pretulite (ScPO4), (001) plane strained biaxially by -1% / DFT (PBEsol) / static dielectric constant κ 11
Cu2ZnGeTe4 (I-42m), -1% biaxial strain in the (100) plane / r2SCAN meta-GGA / atomic volume 27 Å³ per atom
orthorhombic Cu3Sn (Pmmn, orthorhombic) / MACE-MPA-0 (machine-learned potential) / atomic volume 14 Å³ per atom; vs measured: volume 14.05 Å³/atom (diffraction)
tetragonal Sn5Ge3O8 (P4mm, tetragonal), P4mm configuration, 33% heteroatomic pairs / rVV10 / D_calc 5.621 g/cc / average nearest-neighbor distance 2.191 Å / cell length a 3.806 Å / c-axis lattice parameter 19.15 Å
ZrCl2, 2D form / DFT-LDA / computed electronic band gap 0.5 eV
WMoSe3S, sheet / PBE+SOC (remark: doubtful) / E_vac − E_VBM 5.3 eV
tetragonal Pb2HfZrO6 (I4/m, tetragonal) / DFT (PBE) / computed smallest valence-to-conduction band gap at the same k-point 2.341 eV
cubic NiAgCuAl (F-43m, cubic) / PET-OMat-S (machine-learned potential) / lowest optical phonon frequency at Γ (imaginary shown as negative) 144.7 cm⁻¹
orthorhombic Pb3ZrTi2O9 (Cmmm, orthorhombic), at 2 GPa / r2SCAN+rVV10 / m_e* 0.74 m0
MnCoSeTe, 2D form / DFT-LDA / mean density of states in a window of roughly ±0.2 eV centred on E_F 0.925 states/eV per atom / spin polarization near E_F -40.26 % / largest local spin magnetic moment μ_spin 1.370 μ_B
AgAlW2O8 (C2/c) / PET-MAD-S 1.6 (machine-learned potential) / Hill-averaged shear modulus G_H 55.06 GPa / polycrystalline Young's modulus (Hill) 145.8 GPa / Poisson's ratio (Voigt–Reuss–Hill average) 0.325 / polycrystalline longitudinal elastic wave velocity v_l 5.216 km/s / polycrystalline shear wave velocity 2.659 km/s / Debye temperature (elastic) 396.4 K
KSrIn3P4 (P-43m) / GW (G0W0 from PBE) / computed smallest valence-to-conduction band gap at the same k-point 0.699 eV